DFT results

With r2SCAN, we obtain for In replacing Al in AlCu2Ni [P4/mmm, tetragonal] (1 in every 8 substituted) a unit-cell edge length a of 3.555 Å, a lattice parameter c of 3.748 Å, a mean dopant-site bond length (CN = 12) of 2.627 Å and a ΔV_atom/V_atom of 1.916 %.

Calculations on O replacing N (6-fold site) in NbCa3N3 [Cmcm, orthorhombic] (1 in every 12 substituted) with r2SCAN yield a unit-cell edge length a of 8.677 Å, a length of lattice vector b of 10.67 Å, a lattice parameter c of 5.147 Å, a mean distance between the dopant and the closest atom of 2.019 Å and a ΔV_atom/V_atom of -0.286 %.

Calculations on AlCu2Pt2 [R-3m, rhombohedral] with r2SCAN yield a unit-cell edge length a of 2.725 Å and a lattice parameter c of 32.16 Å.

With PBEsol, we obtain for americium (Am) [I4/mmm, tetragonal] a unit-cell edge length a of 3.404 Å and a lattice parameter c of 4.234 Å.

Calculations on P replacing C (next to 6 V) in VNbC [P3m1, trigonal] (1 in every 12 substituted) with r2SCAN yield a unit-cell edge length a of 3.055 Å, a lattice parameter c of 14.23 Å, a mean dopant-site bond length (CN = 6) of 2.221 Å and a ΔV_atom/V_atom of 2.099 %.

Calculations on ZnMoZrHf [P4mm, tetragonal] with r2SCAN yield a unit-cell edge length a of 3.389 Å and a lattice parameter c of 6.408 Å.

Calculations on 9R-BaRuO3 [R-3m] with r2SCAN yield a unit-cell edge length a of 5.754 Å, a lattice parameter c of 21.58 Å, a D_calc of 6.919 g/cm3, a mean nearest-neighbour distance of 2.169 Å and an average distance from Ba to its 12 nearest neighbors of 2.920 Å. In the lab, it shows a = 5.748, c = 21.578 Å (9-layer polytype, synchrotron X-ray powder diffraction).

Calculations on Cd2Zn2SSe3 [R3m] with r2SCAN yield a unit-cell edge length a of 4.102 Å and a lattice parameter c of 40.90 Å.